Simulation summary

Calculations on L12 Ni3Fe (Pm-3m) with optB88-vdW yield a net magnetic moment of 1.2 μB per atom. Measurements on Ni3Fe (Pm-3m) find a saturation moment per atom of 1.183 μB (magnetic induction). Calculations on a sheet of CrFeO₄ (uniaxial ΔL/L_0 = -3% along the in-plane direction orthogonal to a shortest lattice vector) with PBE+U yield a net magnetic moment of 1.0 μB per atom. With DFT (LDA), we obtain for S₄SnV (P3̄m1) (-1% [11̄00] uniaxial strain) a net magnetic moment of 0.2 μB per atom. Calculations on Cr₃MgO₈Zn (P6₃mc) with PBE+U yield a net magnetic moment of 0.5 μB per atom. Calculations on Li₂NiO₈W₂ (P1̄) with SCAN yield a net magnetic moment of 0.2 μB per atom. Calculations on Bi₂CaMn (P4/nmm) with PW91 yield a net magnetic moment of 0.0 μB per atom. With DFT (LDA), we obtain for S₆Sn₂V (P3̄m1) a net magnetic moment of 0.1 μB per atom. With DFT-PBE, we obtain for Se₅TaV (I4mm) a net magnetic moment of 0.1 μB per atom. Calculations on MoReS4 (P-6m2) with DFT-r2SCAN yield a net magnetic moment of 0.1 μB per atom. With DFT-PBE, we obtain for Mn2PtCdSb2 (Pm) a net magnetic moment of 0.0 μB per atom. Calculations on CoIr (R3̄m) with vdW-DF2 (remark: not the ground state) yield a net magnetic moment of 0.9 μB per atom. With DFT-HSE06, we obtain for CrVO4-type PVO4 (Cmcm) (spins ferromagnetic) a net magnetic moment of 0.3 μB per atom.